First-principles data

| Compound | Symmetry | System | experiment | Theory | Remark | Result |
|---|---|---|---|---|---|---|
| LiPb2O6I | Fm-3m | - | - | PBEsol | - | electron effective mass 0.86 electron masses |
| TiNbAlC | P-3m1 | uniaxial strain ∥ [1-100]: +2.4% | - | WC | doubtful: the k-mesh, or the interpolation on it, may be too coarse | density of states within about 0.2 eV of the Fermi level 0.306 states/eV per atom |
| WSeTe | P-6m2 | - | - | vdW-DF | - | volume 26.1 Å³ per atom |
| GaAl2Sb3 | P3m1 | - | - | GW (G0W0 from PBE) | - | computed smallest direct gap 0.904 eV |
| SnSi7C8 | P3m1 | +1.2% biaxial strain in the (0001) plane | - | PBEsol | - | hole mass (harmonic mean over directions) 0.624 m_e; energy relative to the unstrained cell 5.179 meV/atom; mean in-plane stress, positive in tension 6.147 GPa |
| Zn3SeTe2 | P6_3mc | - | - | PBE | - | electron effective mass 0.08 electron masses |
| Sr2ZrSnO6 | Pmm2 | - | - | rigid-ion Morse (force field) | doubtful | volume 14.0 Å³ per atom |
| TiS2 | P-3m1 | +1% biaxial strain in the (0001) plane | - | LDA | - | mean Fermi velocity 3.327 10⁵ m/s; energy relative to the unstrained cell 1.961 meV/atom; mean in-plane stress, positive in tension 1.780 GPa |
| Zn2STe | P3m1 | -2.25% biaxial strain in the (11-20) plane | - | r2SCAN | - | volume 23.1 Å³ per atom |
| BaMnSb2 | I4/mmm | uniaxially strained by +1.5% along [110], zero transverse strain | BaMnSb2 (I4/mmm): ordered moment = 3.95 μB (for Mn, at 4 K, by neutron diffraction, on a single crystal) | PBEsol | - | largest spin moment on one atom 3.648 μB; energy relative to the unstrained cell 1.699 meV/atom; uniaxial stress, positive in tension 1.256 GPa |
| Ba2YInSe5 | Cmc2_1 | +0.5% equibiaxial strain in (001) | - | r2SCAN | - | hole mass (harmonic mean over directions) 0.582 m_e; energy relative to the unstrained cell 0.236 meV/atom; mean in-plane stress, positive in tension 0.297 GPa |
| CoAl2Cu | P-6m2 | - | - | PET-OMat-S (machine-learned potential) | - | shear modulus (Hill average) 57.20 GPa; Young's modulus (Hill average) 148.9 GPa; elastic constant C11 194.1 GPa; elastic constant C12 96.08 GPa; elastic constant C13 70.72 GPa; elastic constant C33 268.0 GPa |
| TaWN2 | Pmm2 | - | - | PBE | - | density of states within about 0.2 eV of the Fermi level 0.391 states/eV per atom |
| ordered GaP0.8As0.2 | Cm | - | - | AM05 | - | hole mass (harmonic mean over directions) 0.181 m_e |
| Ba3Ti2O7 | Fmm2 | - | - | rigid-ion Morse (force field) | doubtful | volume 14.3 Å³ per atom |
| Co6Ge4C | P63/mmc | - | - | PBE | - | magnetic moment 0.00 μB per atom |
| TiIrO3 | R3c | - | - | PET-OMat-S (machine-learned potential) | without LO-TO splitting | highest zone-center phonon 536 cm⁻¹ |
| W2MoO9 | Cmmm | -0.75% uniaxial strain along [001] | - | MACE-MPA-0 (machine-learned potential) | - | energy relative to the unstrained cell 1.400 meV/atom; uniaxial stress, positive in tension -3.868 GPa |
| Mg4MnO5 | P3m1 | - | - | r2SCAN | - | largest spin moment on one atom 4.470 μB |
| lithium gallate (LiGaO2) | P4mm | - | LiGaO2 (Pna21): volume = 10.75 Å³/atom (diffraction) | r2SCAN+rVV10 | - | volume 12.9 Å³ per atom |
| lanthanum metaborate (LaB3O6) | C2/c | +1.2% equibiaxial strain in (001) | - | PET-OMAD-S (machine-learned potential) | - | energy relative to the unstrained cell 0.748 meV/atom; mean in-plane stress, positive in tension 0.958 GPa |
| NiAgSnSb | Pmn2_1 | - | - | LDA | doubtful: it includes the strain energy of another functional's geometry | formation energy 0.07 eV per atom |
| Cu2ZnSnS4 | I-4 | +1.12% shear strain between [100] and [001] | - | PBE | - | mean distance to the nearest neighbour 2.344 Å; shortest distance from Sn to its first shell of neighbours 2.467 Å; longest distance from Sn to its first shell of neighbours 2.473 Å |
| niobium pentoxide (Nb2O5) | Pbam | uniaxial strain ∥ [010]: +1% | - | WC | doubtful | hole mass (harmonic mean over directions) 3.810 m_e |